First-principles data

DFT (PBEsol) run on TlGaPAs (Pmm2) finished: calculated band gap Eg = 0.00 eV
HSE06 hybrid DFT run on CdHF (F-43m) finished: calculated band gap Eg = 3.49 eV
HSE06@PBE run on monoclinic Li₄SiGeO₆ (Cm), -2.4% uniaxial deformation along [001] finished: calculated band gap Eg = 6.10 eV
DFT (PBE) run on ZnSe (R3m) finished: calculated band gap Eg = 1.36 eV [experiment: ZnSe (F-43m): band gap 2.58 eV (298 K)]
PW91 run on PbSe, sheet, +2% biaxial strain in its plane finished: calculated band gap Eg = 1.36 eV
r2SCAN meta-GGA run on rhombohedral La₂YAlO₆ (R3̄) finished: calculated band gap Eg = 4.95 eV
PBE+SOC run on InBNP (P3m1), on the lattice of GaBNP finished: calculated band gap Eg = 0.27 eV
HSE06@PBE run on trigonal AlB₂P₂Sb (P3m1), under 2.5 GPa pressure finished: calculated band gap Eg = 1.02 eV
HSE06@PBE run on Janus SnSSe (P3m1), biaxial ε∥ = -1.5%, (0001) plane finished: calculated band gap Eg = 1.35 eV [experiment: SnSSe (alloy, P-3m1): band gap 1.59 eV (nanostructure, diffuse reflectance)]
GW (G₀W₀@PBE) run on trigonal InScNAs (P3m1) finished: calculated band gap Eg = 0.68 eV
DFT (PBEsol) run on A-type yttrium(III) oxide, under 3 GPa pressure finished: calculated band gap Eg = 4.10 eV [experiment: Y2O3 (cubic, Ia-3) at ambient pressure: band gap 5.6 eV]
GW (G₀W₀@PBE) run on trigonal MgZnO₂ (P3m1) finished: calculated band gap Eg = 3.38 eV [experiment: Mg0.5Zn0.5O (alloy): band gap 4.5 eV (film, metastable solid solution)]